{"compound": "HfZrNb4N2", "space_group": "No. 11", "system": "2 + 2 superlattice", "method": "DFT-HSE06", "calculated band gap [eV]": 0.00}
{"compound": "Pb2Bi2S5", "system": "2D sheet", "method": "sX-LDA", "calculated band gap [eV]": 1.11}
{"compound": "La2Cu2Zn4SiGe", "space_group": "Pmm2", "system": "1 + 1 superlattice", "method": "DFT-PBEsol", "calculated band gap [eV]": 0.00}
{"compound": "ZrSnSe4", "space_group": "I-4", "method": "GLLB-SC", "calculated band gap [eV]": 1.79}
{"compound": "CsRb3Pt2Bi2Sb2", "space_group": "No. 8", "system": "2 + 2 superlattice", "method": "PBE0", "calculated band gap [eV]": 1.67}
{"compound": "VCoNiSi3", "space_group": "No. 160", "method": "DFT-HSE06", "calculated band gap [eV]": 0.26}
{"compound": "Ti3Nb", "space_group": "Pmmn", "experiment": "Ti3Nb (phase not stated): band gap = 0 eV (a metal, no gap)", "method": "LAK", "calculated band gap [eV]": 0.00}
{"compound": "NaLiTa2O6", "space_group": "R3", "system": "2 + 2 superlattice", "method": "CAM-B3LYP", "calculated band gap [eV]": 8.07}
{"compound": "Be8CoIrAl2", "space_group": "No. 115", "system": "2 + 2 superlattice", "method": "M08-SO", "calculated band gap [eV]": 2.45}
{"compound": "Pt2Ge2TeSe", "space_group": "No. 4", "system": "2 + 2 superlattice", "method": "r²SCAN0", "calculated band gap [eV]": 1.28}
{"compound": "LaCl2I", "space_group": "No. 11", "method": "DSH", "calculated band gap [eV]": 4.99}
{"compound": "Pu2Ir3Rh3B4", "space_group": "No. 191", "system": "1 + 1 superlattice", "method": "WC", "calculated band gap [eV]": 0.00}
{"compound": "PdPtTe2", "space_group": "No. 187", "system": "2 + 2 superlattice", "method": "DFT-PBEsol", "calculated band gap [eV]": 0.00}
{"compound": "CoNiSi2", "space_group": "No. 25", "system": "3 + 3 superlattice", "method": "DFT-HSE06", "calculated band gap [eV]": 0.00}
{"compound": "AlGaSe2Te", "space_group": "No. 160", "method": "optPBE-vdW", "remark": "doubtful: the gap is so narrow that the bands may be crossed or inverted", "calculated band gap [eV]": 0.04}
{"compound": "K6OS2", "space_group": "No. 164", "method": "DFT-HSE06", "calculated band gap [eV]": 3.06}
{"compound": "Pb2SeS", "space_group": "No. 166", "system": "1 + 1 superlattice", "experiment": "PbS0.5Se0.5 (alloy, Fm-3m): band gap = 0.33 eV (300 K)", "method": "evGW@r²SCAN", "calculated band gap [eV]": 0.87}
{"compound": "SrCuAlN", "space_group": "No. 129", "method": "HSE12s", "calculated band gap [eV]": 0.00}
{"compound": "Sr2Ca2NiCo3", "space_group": "No. 25", "system": "1 + 1 superlattice", "method": "PBEsol+DMFT", "calculated band gap [eV]": 0.00}
{"compound": "Rh2BiSbS2", "space_group": "No. 4", "system": "2 + 2 superlattice", "method": "rev-vdW-DF2", "calculated band gap [eV]": 0.54}
{"compound": "PtSe2 (platinum(IV) selenide)", "space_group": "No. 205", "experiment": "PtSe2 (1T, P-3m1): band gap = 0.62 eV (film, bilayer, scanning tunneling spectroscopy)", "method": "DFT (LDA)", "calculated band gap [eV]": 0.00}
{"compound": "InSb2Se", "system": "2D sheet, two layers, parallel, Sb over In", "method": "r²SCAN+D3(BJ)", "calculated band gap [eV]": 0.00}
{"compound": "AgAuIn4", "space_group": "No. 164", "system": "2 + 2 superlattice", "method": "DFT-PBEsol", "calculated band gap [eV]": 0.00}
{"compound": "Cu2Ni2InSb", "space_group": "No. 115", "system": "2 + 2 superlattice", "method": "DFT-PBEsol", "calculated band gap [eV]": 0.00}